First-principles data

According to GGA-PBEsol, LuCs$_{3}$Br$_{6}$ in No. 225 (external pressure of 1 GPa) (remark: doubtful) has a harmonic average of the effective mass of holes over crystal directions of 2.280 m_e. At the GGA-PBEsol level, K2PbSnO3 in C2, No. 5 (+2% biaxial strain parallel to (001), zero out-of-plane strain) shows a mean nearest-neighbour distance of 2.309 angstrom, a shortest K nearest-neighbour distance of 2.822 angstrom and a longest K–X distance (X = first-shell neighbor) of 3.024 angstrom. At the LDA level, ordered Si$_{0.5}$Sn$_{0.5}$ in No. 166 (remark: without LO-TO splitting) shows a highest-frequency Γ mode without LO–TO splitting of 450 cm^-1. According to PET-OMat-S (machine-learned potential), ordered Ga$_{0.4}$Al$_{0.6}$As$_{0.8}$Sb$_{0.2}$ in No. 160 has an enthalpy of formation of -0.33 eV per atom. At the r²SCAN level, WNb$_{3}$O$_{8}$ in No. 10 (-2% (001) biaxial strain) shows a DOS near E$_{F}$ (about ±0.4 eV) of 0.388 states/eV per atom, a strain-induced change in total energy of 8.834 meV per atom and a mean in-plane stress σ$_{∥}$ (positive = tensile) of -6.068 GPa. At the LDA level, a 2D slab of PbSeO$_{3}$ shows a conduction band minimum below the vacuum level of 2.58 eV. According to r²SCAN, TaWC2 in P4/mmm (+2.4% biaxial strain in the (001) plane, other dimensions held) (remark: doubtful) has a strain-induced change in total energy of 33.06 meV per atom. At the r²SCAN level, ordered SrHf$_{0.5}$Ti$_{0.5}$O$_{3}$ in No. 99 (remark: doubtful: it includes the strain energy of another functional's geometry) shows an enthalpy of formation of -3.59 eV per atom. According to GGA-PBEsol, ordered In$_{0.5}$Ga$_{0.25}$Al$_{0.25}$P in No. 115 ((001)-plane biaxial strain: +1%, cell clamped out of plane) has a harmonic average of the effective mass of holes over crystal directions of 0.198 m_e, a strain-induced change in total energy of 2.243 meV per atom and a mean in-plane stress σ$_{∥}$ (positive = tensile) of 1.616 GPa. According to GGA-PBE, AlNiCo in No. 107 (-1.5% uniaxial deformation along [110]) has a unit-cell edge length a of 2.799 angstrom, a c-axis length of 8.856 angstrom, a D$_{calc}$ of 6.923 g/cm³, a mean nearest-neighbour distance of 2.457 angstrom, a shortest Al nearest-neighbour distance of 2.453 angstrom and a longest Al–X distance (X = first-shell neighbor) of 2.467 angstrom. At the GGA-PBEsol level, TaWMoN3 in P3m1 shows a ρλ product along [001] of 10.19 10⁻¹⁶ Ω m². At the PET-OMat-S (machine-learned potential) level, Nd2SbO2 in I4/mmm (+2% biaxial strain in the (110) plane) shows a volume per atom of 22.8 Å^3/atom. At the GGA-PBE level, ordered Cd$_{0.5}$Hg$_{0.5}$Se in No. 156 (-2.4% uniaxial deformation along [1$\bar{1}$00]) shows a softest optical mode frequency at q = 0 (negative if unstable) of 26.35 cm^-1. At the LAK level, ordered ZnS$_{0.5}$Se$_{0.5}$ in No. 156 (+1.6% (0001) biaxial strain) shows an electron band mass of 0.19 m_e. According to HSEsol, YbNaSe$_{2}$ in No. 166 (remark: 4f levels left out) has a theoretical band gap of 2.63 eV. Measurements on it find a band gap of 1.9 eV (optical absorption). According to r²SCAN, TiPt$_{6}$Si$_{2}$ in No. 174 has a D$_{calc}$ of 15.68 g/cm³, a mean nearest-neighbour distance of 2.489 angstrom, a unit-cell edge length a of 6.678 angstrom, a c-axis length of 3.494 angstrom and a ⟨d$_{NN}$⟩ (Ti site, 3-fold coordination) of 2.491 angstrom. At the r²SCAN level, TaBaO$_{3}$ in No. 221 shows a volume per atom of 13.7 Å^3/atom. According to r²SCAN, Fe$_{4}$RbBaAs$_{4}$ in No. 65 (magnetic ordering: ferromagnetic) (remark: doubtful: it includes the strain energy of another functional's geometry) has an enthalpy of formation of -0.35 eV per atom. At the GGA-PBEsol level, TiIr2NiSi4 in Pm shows a DOS near E$_{F}$ (about ±0.2 eV) of 0.535 states/eV per atom. At the LAK level, GaSc$_{2}$N$_{3}$ in No. 71 (at the lattice parameters of Sc$_{2}$InN$_{3}$) shows a theoretical band gap of 1.49 eV. At the GGA-PBE level, ordered PtS$_{0.75}$Se$_{0.75}$Te$_{0.5}$ in No. 6 (-0.8% uniaxial deformation along [010]) shows a DOS near E$_{F}$ (about ±0.4 eV) of 0.231 states/eV per atom. According to MACE-MPA-0 (machine-learned potential), RuTi in No. 221 (at the lattice parameters of HfRu) has a speed of sound (longitudinal, polycrystalline) of 5.022 km/s, a v$_{t}$ (polycrystal) of 2.966 km/s and an elastic Debye temperature θ$_{D}$ of 379.9 K. According to vdW-DF-C09, L10 PdPt in No. 123 (-1% (001) biaxial strain) has a DOS near E$_{F}$ (about ±0.2 eV) of 1.808 states/eV per atom, a strain-induced change in total energy of 2.575 meV per atom and a mean in-plane stress σ$_{∥}$ (positive = tensile) of -2.600 GPa. At the revTPSS level, CGe$_{2}$Si$_{2}$ in No. 160 (external pressure of 1 GPa) shows a DOS near E$_{F}$ (about ±0.2 eV) of 0.146 states/eV per atom. According to r2SCAN+D3(BJ), ordered AlSe$_{0.75}$S$_{0.25}$ in No. 8 (at the lattice parameters of Ga$_{4}$Se$_{3}$S) has a harmonic average of the effective mass of holes over crystal directions of 0.492 m_e. At the GGA-PBE level, Sn$_{2}$CSiO$_{8}$ in No. 65 (remark: doubtful: it includes the strain energy of another functional's geometry) shows an enthalpy of formation of -1.31 eV per atom. At the PBE+D3(BJ) level, ZrSnS4 in C2/m (on the lattice of TiSnS4) shows a mean nearest-neighbour distance of 2.528 angstrom and a ⟨d$_{NN}$⟩ (Zr site, 6-fold coordination) of 2.544 angstrom. According to HSE06@PBE, SnBaS$_{2}$ in No. 14 ([010] axis strained by +2%, remaining dimensions unchanged) has a theoretical smallest direct gap of 2.304 eV. Experiment gives unstrained SnBaS2 (monoclinic, P21/c) a band gap of 2.4 eV. At the GGA-PBEsol level, NaNO2 in Imm2 (+1.6% uniaxial strain along [001]) shows a softest optical mode frequency at q = 0 (negative if unstable) of 128.4 cm^-1, a mean clamped-ion dielectric constant of 2.272 and a long-wavelength index of refraction (isotropic average) of 1.507. Experiment gives unstrained NaNO2 (Imm2) a refractive index of 1.3455 (single crystal, along a, minimum deviation). At the LDA level, PbNaLi$_{2}$ in No. 225 shows a softest optical mode frequency at q = 0 (negative if unstable) of 140.8 cm^-1. At the AM05 level, HfTe2 in P-3m1 shows a DOS near E$_{F}$ (about ±0.2 eV) of 0.303 states/eV per atom and a mean magnitude of the group velocity on the Fermi surface of 5.210 10⁵ m/s. At the PBE+D3(BJ) level, In8Se5S3 in P3m1 shows an enthalpy of formation of -0.52 eV per atom.